First-principles data

| Formula | Space group | System | Method | Remark | Volume [Å³ per atom] | expt. |
|---|---|---|---|---|---|---|
| tetragonal Nb7Cr | I4/mmm | - | OFR2 | - | 16.8 | - |
| fcc Rn | - | - | PBEsol+D3(BJ)-ATM+SOC | - | 56.3 | - |
| monoclinic Ca2ZnSb2 | C2/m | -1% biaxial strain in the (010) plane | MACE-MPA-0 (machine-learned potential) | - | 27.3 | - |
| PbZnTe2 | R-3m | at 0.5 GPa | DFT-PBEsol | - | 27.2 | - |
| VMn3Se6 | R-3 | +0.8% biaxial strain in the (0001) plane | DFT-PBEsol | - | 18.0 | - |
| rhombohedral Sc4Ag2CuAl | R-3m | - | SevenNet-0 (machine-learned potential) | - | 19.4 | - |
| tetragonal InGa2Al2P5 | I-4m2 | -1.5% biaxial strain in the (001) plane | GFN1-xTB (tight binding) | - | 22.3 | - |
| tetragonal ScMnGe | P4/nmm | - | DFT-r2SCAN | doubtful | 17.9 | - |
| trigonal ZrPt4S7Se3 | P3m1 | +0.8% biaxial strain in the (0001) plane | rev-vdW-DF2 | - | 19.7 | - |
| cubic NbCoNiAl | F-43m | -1.5% biaxial strain in the (001) plane | DFT-PBEsol | - | 12.8 | - |
| tetragonal PtS | - | -1.5% biaxial strain in the (001) plane | DFT (LDA) | - | 17.7 | unstrained PtS (P42/mmc): volume = 18.36 Å³/atom (diffraction) |
| monoclinic TiRh2Al5 | Cm | -1.6% uniaxial strain along [001] | r²SCAN+D3(BJ) | - | 14.5 | - |
| monoclinic C6H6N2O5 | P21/c | - | rVV10 | - | 9.9 | volume = 10.14 Å³/atom (150 K, diffraction) |
| Lu2IrCrO8 | Cmmm | - | PET-OMat-S (machine-learned potential) | - | 12.4 | - |
| tetragonal W3Pd2 | I4/mmm | - | DFT-PBEsol | - | 15.1 | - |
| trigonal PbCdZn2Se4 | P3m1 | - | vdW-DF-cx | - | 28.1 | - |
| hexagonal FeGa2Al6 | P-62m | - | DFT-r2SCAN | - | 15.4 | - |
| monoclinic Ca5Se2I6 | C2/m | - | rev-vdW-DF2 | - | 36.8 | - |
| monoclinic Ag3RuF7 | Cm | - | DFT-PBEsol | - | 14.3 | - |
| trigonal NiAl4 | P3121 | - | DFT-HSE06 | - | 15.6 | - |
| orthorhombic Pd5In2 | Cccm | - | PET-OMat-S (machine-learned potential) | - | 17.2 | - |
| tetragonal Nb3TaTi4 | P4/mmm | - | DFT-r2SCAN | - | 17.3 | - |
| tetragonal Pd2Pt2Al | I4/mmm | +2% uniaxial strain along [100] | DFT-r2SCAN | - | 14.8 | - |
| tetragonal CaSiN2 | P4/nmm | - | DFT (LDA) | - | 11.1 | CaSiN2 (Pbca): volume = 12.11 Å³/atom (150 K, diffraction) |
| K3Na6SbAs2O12 | I222 | - | DFT-r2SCAN | - | 15.3 | - |
| orthorhombic Sc4N2Te3 | Pnma | -3% uniaxial strain along [100] | DFT-PBEsol | - | 21.6 | - |
| C15 ScAl2 | - | - | MACE-MPA-0 (machine-learned potential) | - | 18.3 | - |
| KIn3I4 | Cmmm | - | SevenNet-0 (machine-learned potential) | - | 46.6 | - |
| Ca7In3O2 | Cmmm | - | DFT-PBEsol | - | 23.0 | - |
| triclinic C3S8 | P-1 | at 1 GPa | rVV10 | - | 19.4 | C3S8 (P-1) at ambient pressure: volume = 20.98 Å³/atom (diffraction) |
| orthorhombic Sc3AsSeS | Imm2 | -1.5% biaxial strain in the (001) plane | MS-B86bl | - | 19.5 | - |
| tetragonal MoB | I41/amd | at 2 GPa | DFT-r2SCAN | - | 10.2 | MoB (I41/amd) at ambient pressure: volume = 10.23 Å³/atom (diffraction) |